monoclinic CaC₂-III; GGA-PBEsol; volume: 15.7 Å³ per atom [experiment: CaC2 (P-1): volume 16.32 Å³/atom (diffraction)]
wurtzite BeO (space group P63mc), +3.38% shear strain between [0001] and [11-20]; GW (G₀W₀@PBE); computed band gap: 10.26 eV [experiment: unstrained BeO (wurtzite, P63mc): band gap 10.5 eV (approximate value)]
monoclinic Pb₂Hg₂SSe₃ (space group Pm); PET-OMat-S (machine-learned potential); shear modulus (Hill average): 12.28 GPa; Young's modulus (Hill average): 33.17 GPa; Poisson's ratio (Hill average): 0.351; longitudinal speed of sound in a polycrystal: 2.680 km/s; transverse speed of sound in a polycrystal: 1.284 km/s; elastic Debye temperature: 138.0 K
In3Ag5Se4 (space group Cm); GGA-PBEsol; mean distance from the Se site to its first shell of neighbours: 2.674 Å
cubic LaB₆ (space group Pm3̄m); SevenNet-l3i5 (machine-learned potential) (remark: without LO-TO splitting); top optical phonon: 1254 cm⁻¹ [experiment: highest zone-centre phonon 1256 cm⁻¹ (single crystal, A1g mode, highest of the Raman-active modes, Raman scattering)]
tetragonal Ge₃HfTi₂O₉ (space group P4mm); r²SCAN; mean electron mass: 0.66 electron masses
tetragonal Rb₂SnGeBr₆ (space group P4/mmm), on the lattice of Rb2SnGeI6; HSE; computed band gap: 1.47 eV
cubic ZrOS (space group P2₁3), +1.5% uniaxial strain along [111]; PET-MAD-S 1.6 (machine-learned potential); energy relative to the unstrained cell: 1.616 meV/atom; uniaxial stress, positive in tension: 2.224 GPa
trigonal GaAlNP (space group P3m1), -3% uniaxial strain along [11-20]; GGA-PBEsol; mean transverse strain: 0.837 %
orthorhombic LiC (space group Immm), +4.5% biaxial strain in the (001) plane; MACE-MPA-0 (machine-learned potential); energy relative to the unstrained cell: 17.84 meV/atom; mean in-plane stress, positive in tension: 4.649 GPa
orthorhombic Cu₂CoSnS₄ (space group Fmm2); PBE+U; net moment: 0.00 μB per atom
rhombohedral In₅Au₂Sb₇ (space group R3m); GGA-PBEsol; volume: 32.5 Å³ per atom
GeSiO4 (space group P21), -3.6% biaxial strain in the (100) plane; PET-OMat-S (machine-learned potential); energy relative to the unstrained cell: 6.316 meV/atom; mean in-plane stress, positive in tension: -1.886 GPa
Ni5Zn2Al3 (space group P4/mmm), -1% biaxial strain in the (100) plane; GGA-PBE; density of states within about 0.2 eV of the Fermi level: 0.513 states/eV per atom; energy relative to the unstrained cell: 0.759 meV/atom; mean in-plane stress, positive in tension: -0.847 GPa
TeI, nanosheet, +0.75% biaxial strain in its plane; WC; electron affinity: 4.64 eV
trigonal MgSiN₂ (space group P3m1); GGA-PBE (remark: without LO-TO splitting); top optical phonon: 1024 cm⁻¹ [experiment: MgSiN2 (wurtzite-derived orthorhombic, Pna21): highest zone-centre phonon 1026 cm⁻¹ (powder, Raman)]